First-principles data

DFT-LDA gives Li3CeBi2 [P-3m1] (+1.5% biaxial strain in the (10-10) plane) a largest spin moment on one atom of 0.928 μB.
DFT (PBEsol) gives triclinic CuSnF6 [P-1] (-4.5% uniaxial deformation along [010], cell otherwise fixed) a largest spin moment on one atom of 0.752 μB, an energy relative to the unstrained cell of 3.416 meV/atom and a uniaxial stress, positive in tension of -1.849 GPa.
DFT (r2SCAN) predicts that FeAlF5 [Immm] has a largest spin moment on one atom of 3.532 μB.
DFT (r2SCAN) predicts that rhombohedral TiV2MoO6 [R3] (+2.4% isotropic strain within the (11-20) plane) (remark: doubtful) has a largest spin moment on one atom of 1.726 μB and a mean in-plane stress, positive in tension of 6.936 GPa.
hybrid DFT (HSE06) predicts that Sr2Fe2OSe2F2 [I4/mmm] (at 8 GPa) has a largest spin moment on one atom of 3.471 μB.
As measured, NiWO4 (P2/c) has an ordered moment of 2.25 μB (for Ni, by neutron diffraction, on a single crystal). PBEsol+U predicts that monoclinic NiWO4 [P2/c] (-2% isotropic strain within the (001) plane) (remark: not the ground state) has a largest spin moment on one atom of 1.764 μB.
hybrid DFT (HSE06) gives rhombohedral Na2RuBr6 [R-3] a largest spin moment on one atom of 1.634 μB.
DFT (r2SCAN) predicts that trigonal CaVZnF6 [P312] (at the lattice parameters of SrVZnF6) has a largest spin moment on one atom of 2.463 μB.
hybrid DFT (HSE06) predicts that tetragonal MoGaO4 [I4_1md] has a largest spin moment on one atom of 0.614 μB.
HISS gives tetragonal O [P4_2/mnm] (at a pressure of 4.5 GPa) a largest spin moment on one atom of 0.658 μB.
DFT (r2SCAN) gives rhombohedral EuOH [R-3m] (-3% isotropic strain within the (0001) plane) a largest spin moment on one atom of 6.051 μB, an energy relative to the unstrained cell of 19.10 meV/atom and a mean in-plane stress, positive in tension of -7.915 GPa.
AM05 gives stannite-type CuMn2InSe4 [I-42m] (-2.25% isotropic strain within the (001) plane) a largest spin moment on one atom of 4.112 μB.
WC gives rhombohedral CaMnF6 [R-3] (+1.5% isotropic strain within the (0001) plane) a largest spin moment on one atom of 2.649 μB.
DFT (PBEsol) predicts that cubic PtRhCu2 [Fm-3m] has a largest spin moment on one atom of 0.511 μB.
LDA+U gives triclinic MnSc2S2Se2 [P1] a largest spin moment on one atom of 4.483 μB.
hybrid DFT (HSE06) predicts that monoclinic V3GaO8 [Cm] (-3.6% uniaxial deformation along [010], cell otherwise fixed) has a largest spin moment on one atom of 0.768 μB, an energy relative to the unstrained cell of 14.98 meV/atom and a uniaxial stress, positive in tension of -12.03 GPa.
MN15-L gives FrOsF6 [R-3m] a largest spin moment on one atom of 2.508 μB.
In experiments on HFeO2 (α (goethite), Pnma), the ordered moment is 4 μB (for Fe). r²SCAN+rVV10 gives triclinic HFeO2 [P1] a largest spin moment on one atom of 3.945 μB.
LAK gives rhombohedral LiFeF6 [R-3] (at the lattice parameters of LiOsF6) a largest spin moment on one atom of 2.564 μB.
hybrid DFT (HSE06) gives tetragonal Li2GaVO4 [I-4] (remark: doubtful: two programs disagree under PBEsol) a largest spin moment on one atom of 1.592 μB.
DFT (PBEsol) gives Cu2NiSnO4 [P2/m] a largest spin moment on one atom of 1.524 μB.
HSE12s gives trigonal VInSbF6 [P3] (+2% equibiaxial strain in (0001), other strain components zero) a largest spin moment on one atom of 2.423 μB.
PBEsol+SOC predicts that rhombohedral RbCrS2 [R3m] has a largest spin moment on one atom of 2.950 μB and a largest orbital moment on one atom, in size of 0.023 μB.
DFT (PBEsol) predicts that tetragonal Tl2MnSnSe4 [I-42m] (at the lattice parameters of Tl2MnSnTe4) (remark: doubtful: the result may have an error that comes from the set-up or the analysis) has a largest spin moment on one atom of 4.281 μB.